- Ag4CuAuV2Te8 (I-4m2, tetragonal): HSE threshold energy for strong absorption (10 per micrometer) 2.021 eV, R(589 nm) 40.42 %, 589 nm refractive index 4.292, imaginary refractive index (589 nm) 0.901, 193 nm refractive index 2.111, imaginary refractive index (193 nm) 1.313
- La6RuPt2Pd (R3), neutral H interstitial, 30-atom cell: GGA-PBEsol density of states within about 0.4 eV of the Fermi energy 0.802 states/eV per atom
- AlGa3S4I4 (Cm, monoclinic): LAK (remark: doubtful) electron effective mass m* 0.49 mₑ
- LuBiO3 (R3c, rhombohedral): r²SCAN calculated band gap 3.48 eV
- Hf2Ti2BiSb (I4mm, tetragonal), Ga-for-Sb substitution, 1 in 5: r2SCAN+D3(BJ)-ATM+SOC density of states within about 0.4 eV of the Fermi energy 0.657 states/eV per atom
- InGa2Al3P6 (100) (C2, monoclinic), 5.9 Å film: r2SCAN+D4 calculated direct band gap 0.953 eV
- SrCd2Ge2 (100) (I4/mmm, tetragonal), 6.7 Å film: GGA-PBEsol density of states within about 0.2 eV of the Fermi energy 0.480 states/eV per atom
- Ta2WO6 (001) (P42/mnm, tetragonal), 12.7 Å film: r²SCAN work function φ 3.74 eV
- BaHOCl (010) (Pnma, orthorhombic), 7.1 Å film: r²SCAN surface energy γ 0.32 J/m2
- Cs5CuBi2 (R-3m, rhombohedral), neutral vacant Bi site, 32-atom cell: r²SCAN mean radial shift ⟨Δr⟩ of the defect's first neighbours (negative if inward) 0.000 angstrom, greatest distance moved by any host atom 0.376 angstrom
- SnZn3S4 (P-43m, cubic): GGA-PBEsol E_form -0.55 eV/atom
- La2MoO5 (I4/m), Fe substituting for Mo, 1 in 4: GGA-PBEsol density of states within about 0.4 eV of the Fermi energy 0.173 states/eV per atom, spin polarisation near the Fermi level -5.69 %, net μ_spin per cell 1.936 μ_B, maximum local spin moment 1.126 μ_B
- double perovskite Ba2MgMoO6, Sb-for-Mg substitution, 1 in 4: r²SCAN net μ_spin per cell 2.999 μ_B, maximum local spin moment 0.845 μ_B
- β-TeI (C2/m), Se substituting for Te (5-fold site), 1 in 12: HSE06+D3(BJ) (remark: doubtful: it includes the strain energy of another functional's geometry) ΔE_sub 0.14 eV
- MoMnFeAl (P4mm, tetragonal), Cu-for-Mn substitution, 1 in 8: r2SCAN+rVV10 density of states within about 0.4 eV of the Fermi energy 0.512 states/eV per atom
- Rh2Sb (100) (Pnma, orthorhombic), 5.7 Å film: PET-OMat-S (machine-learned potential) surface energy γ 0.73 J/m2
- HfRhPdSn (F-43m), (110) surface, 4.6 Å film: GGA-PBEsol surface energy γ 1.42 J/m2
- InSb3S6 (P21/m): MS0 (remark: doubtful: it includes the strain energy of another functional's geometry) E_form -0.23 eV/atom
- Sn3Se4 (R-3m, rhombohedral), neutral vacant Sn site (site 1 of 2), 28-atom cell, Se-rich: SevenNet-0 (machine-learned potential) (remark: doubtful: it includes the strain energy of another functional's geometry) E_form -0.09 eV
- NbW3S7Se (Cm, monoclinic), Sb-for-S substitution (site 4 of 7), 1 in 14: r²SCAN (remark: doubtful: it includes the strain energy of another functional's geometry) ΔE_sub 2.58 eV
- RhCo6Pt (P4/mmm, tetragonal): PBEsol+DMFT maximum long-time d-shell magnetic moment in the paramagnetic phase 0.796 μ_B, maximum instantaneous local moment of a d shell 1.650 μ_B, effective mass enhancement 2.144
- Y2BiO2 (I4/mmm, tetragonal), Cd-for-Y substitution, 10% Cd: r2SCAN+SOC density of states within about 0.4 eV of the Fermi energy 0.152 states/eV per atom
- ordered Sc0.2Al0.8N (I-4m2, tetragonal), neutral vacant Sc site, 50-atom cell: r²SCAN calculated widest band gap in the vicinity of the Fermi level 1.693 eV, calculated energy gap between occupied and unoccupied states 0.675 eV [experiment: Sc0.2Al0.8N (alloy, P63mc): band gap = 5.0 eV (film, absorption edge from spectroscopic ellipsometry)]
- Sr2PtPd3 (R-3m), Zn substituting for Pt, 1 in 4: r2SCAN+rVV10 density of states within about 0.4 eV of the Fermi energy 0.414 states/eV per atom